formula & symmetry & system & functional & result & observed \\
\hline
Pt$_{8}$Ge & I4/mmm & - & r2SCAN & bulk modulus 255 GPa & - \\
Tl$_{3}$CdICl$_{4}$ & C2/m & - & r²SCAN+rVV10 & bulk modulus 13 GPa & - \\
Ba2LuH3O2 & Cccm & - & r²SCAN+U ΔSCF, scaled to measurement & predicted lowest Ce³⁺ 4f → 5d excitation energy 2.11 eV & - \\
K3VO4 & P63 & - & r2SCAN & volume 22.5 Å³ per atom & K3VO4 (I-42m): volume = 17.82 Å³/atom (diffraction) \\
CdSn$_{4}$Te$_{5}$ & I4/m & - & r²SCAN+rVV10 & ρλ 128.9 10⁻¹⁶ Ω m²; resistivity times electron mean free path along the axis where the product is smallest 123.2 10⁻¹⁶ Ω m²; ρ × λ (worst-case axis) 142.0 10⁻¹⁶ Ω m²; current spin polarization (I$_{maj}$ − I$_{min}$)/(I$_{maj}$ + I$_{min}$) 0.00 % & - \\
CuCo$_{5}$Au$_{6}$O$_{12}$(10$\bar{1}$0) slab & P$\bar{3}$1m & - & r²SCAN+U & E$_{surf}$ 1.12 J m⁻² & - \\
InAlTeO6 & P312 & - & G0W0@r²SCAN & calculated QP gap at the G0W0 level 4.67 eV & - \\
GaAsSe & Pbam & interstitial H ($\mathrm{H_{i}}$) & the study of a defect (r²SCAN+rVV10, against HSE06's band edges) & E$_{f}$(defect) at E$_{F}$ = (E$_{V}$ + E$_{C}$)/2 for the most favorable chemical potentials 1.43 eV & - \\